{"compound": "tantalum tungsten oxide (TaWO₄)", "space_group": "No. 113", "system": "uniaxial strain ∥ [100]: -1.5%", "method": "r2SCAN", "calculated bandgap energy [eV]": 0.0}
{"compound": "Ba2YNbO6", "space_group": "Fm-3m", "system": "+0.5% biaxial strain in the (111) plane", "experiment": "unstrained Ba2YNbO6 (Fm-3m): band gap = 3.8 eV (powder, diffuse reflectance)", "method": "PBE", "calculated bandgap energy [eV]": 3.0}
{"compound": "Si₂GeO₆", "space_group": "No. 21", "system": "biaxially strained by +1% in the (001) plane", "method": "LDA", "calculated bandgap energy [eV]": 4.5}
{"compound": "ordered Ge₀.₄Si₀.₆", "space_group": "No. 12", "system": "biaxially strained by -1.2% in the (001) plane", "method": "RPBE", "calculated bandgap energy [eV]": 0.3}
{"compound": "tantalum vanadium selenide (TaVSe₅)", "space_group": "No. 107", "system": "under an applied pressure of 6 GPa", "method": "r2SCAN", "calculated bandgap energy [eV]": 0.0}
{"compound": "lutetium yttrium aluminum oxide (LuYAl₂O₆)", "space_group": "No. 44", "system": "lattice fixed to that of LaYAl₂O₆", "method": "r2SCAN", "calculated bandgap energy [eV]": 4.9}
{"compound": "MnGeS₂", "space_group": "No. 12", "system": "biaxially strained by -1% in the (001) plane", "method": "HSE06", "calculated bandgap energy [eV]": 1.1}
{"compound": "tungsten sulfide (WS₂)", "space_group": "No. 205", "experiment": "WS2 (2H, P63/mmc): band gap = 1.35 eV", "method": "HSE06", "calculated bandgap energy [eV]": 0.0}
{"compound": "molybdenum rhenium sulfide (Mo₃ReS₈)", "space_group": "No. 44", "system": "uniaxial strain ∥ [100]: -1.5%", "method": "rev-vdW-DF2", "calculated bandgap energy [eV]": 0.0}
{"compound": "cuprite-type Ag₂O", "system": "uniaxial strain ∥ [110]: +0.8%", "experiment": "unstrained Ag2O (Pn-3m): band gap = 1.34 eV (powder, UV-Vis diffuse reflectance)", "method": "PBE", "calculated bandgap energy [eV]": 0.0}
{"compound": "ordered Ge₀.₅Si₀.₅O₂", "space_group": "No. 65", "method": "GLLB-SC", "calculated bandgap energy [eV]": 4.9}
{"compound": "copper aluminum telluride (CuAlTe₂)", "space_group": "No. 122", "system": "uniaxial strain ∥ [110]: -1.2%", "experiment": "unstrained CuAlTe2 (I-42d): band gap = 2.06 eV", "method": "PBE", "calculated bandgap energy [eV]": 1.1}